## SrCa3Ir2Ag2N2 in Pmma
PBEsol results
volume per atom: 19.5 A^3/atom

## SiCl2F3I in Cmce
rVV10 results
volume per atom: 22.5 A^3/atom

## Ba3V2O8 in R-3m, -1% biaxial strain in the (0001) plane
PBEsol results
volume per atom: 15.3 A^3/atom
expt.: unstrained Ba3V2O8 (R-3m): volume 15.70 Å³/atom (diffraction)

## Fr2PdH4 in I4/mmm
HSE06 results
volume per atom: 26.5 A^3/atom

## LaAu2SbAs in P4/nmm
PBEsol results
volume per atom: 22.9 A^3/atom

## Hg3S2Se in P63mc, ε_biax = +3% in the (0001) plane
PBEsol results
volume per atom: 27.6 A^3/atom

## Ba4SbI5 in Immm
r2SCAN results
volume per atom: 49.3 A^3/atom

## VAu2 in P6/mmm
PBEsol results
remark: not the ground state; doubtful
volume per atom: 16.1 A^3/atom
expt.: VAu2 (Cmcm): volume 15.93 Å³/atom (diffraction)

## In2GeTe in I-42d
r²SCAN+D3(BJ) results
volume per atom: 32.3 A^3/atom

## BeAu2F4 in I-42m
r2SCAN results
volume per atom: 14.4 A^3/atom

## ZrTa2NiSi4 in Pmm2, at a pressure of 3 GPa
MACE-MPA-0 (machine-learned potential) results
volume per atom: 15.0 A^3/atom

## C12H12S4 in P21/c, at a pressure of 3 GPa
LDA results
volume per atom: 8.3 A^3/atom
expt.: C12H12S4 (P21/c) at ambient pressure: volume 10.66 Å³/atom (296 K, diffraction)

## ScRuAl5 in P4/mmm
rMS-RPBEl results
volume per atom: 17.3 A^3/atom

## Ba3Nb2SnO9 in P-3m1, ε_biax = -2% in the (10-10) plane
SevenNet-0 (machine-learned potential) results
volume per atom: 14.3 A^3/atom

## Ag8CuSn3 in P3m1
r²SCAN+D3(BJ) results
volume per atom: 18.9 A^3/atom

## ZnAg2SiTe3S in P1
PBEsol results
volume per atom: 26.5 A^3/atom

## LaScNb2Si2 in Ima2
SevenNet-0 (machine-learned potential) results
remark: doubtful: it relaxed to a cell whose proportions differ from the given one's by over 8%
volume per atom: 20.9 A^3/atom

## MgLaNi2Bi2 in P-3m1
PET-OMat-S (machine-learned potential) results
volume per atom: 21.8 A^3/atom

## V9Nb2 in C2/m, at a pressure of 12 GPa
PET-MAD-S 1.6 (machine-learned potential) results
volume per atom: 13.3 A^3/atom

## C2HCl5 in Pnma, at 1 GPa
MACE-MPA-0+D3(BJ) (machine-learned potential) results
volume per atom: 19.4 A^3/atom

## Zr3TaNb8 in R3m, ε_biax = +0.5% in the (10-10) plane
r2SCAN results
volume per atom: 19.8 A^3/atom

## Ca4RhSn3 in Pmm2
PBEsol results
remark: doubtful: it relaxed to a cell whose proportions differ from the given one's by over 8%
volume per atom: 27.8 A^3/atom

## B2AsP in P-4m2
PBEsol results
volume per atom: 12.6 A^3/atom

## rutile-type WO2, at a pressure of 4.5 GPa
r2SCAN results
volume per atom: 10.9 A^3/atom
expt.: WO2 (P21/c) at ambient pressure: volume 11.09 Å³/atom (diffraction)

## ordered MnS0.5Te0.5 in I-42d
r2SCAN results
remark: not the ground state
volume per atom: 27.0 A^3/atom

## PdRu6Sn4 in P3m1
vdW-DF2 results
remark: doubtful
volume per atom: 18.8 A^3/atom

## ordered Hf0.5Zr0.5B2 in P6/mmm, ε_biax = -1% in the (10-10) plane
PBEsol results
volume per atom: 9.7 A^3/atom

## Ba4Ti3Se10 in I4/mmm
r2SCAN results
volume per atom: 27.2 A^3/atom

## Cu2ZnSiSe4 in Pmn21, ε_biax = +2% in the (010) plane
r2SCAN results
volume per atom: 21.6 A^3/atom

## beta-V2O5, ε_biax = +2% in the (001) plane
r²SCAN+D3(BJ) results
volume per atom: 11.4 A^3/atom
expt.: unstrained V2O5 (Pmmn): volume 12.91 Å³/atom (diffraction)

## C5H7Cl2N5 in Pnma
r²SCAN+D3(BJ)+SOC results
volume per atom: 10.6 A^3/atom
expt.: volume 10.73 Å³/atom (150 K, diffraction)

## BaCaNH in P63mc, uniaxially strained by -1.2% along [0001]
r2SCAN results
volume per atom: 19.2 A^3/atom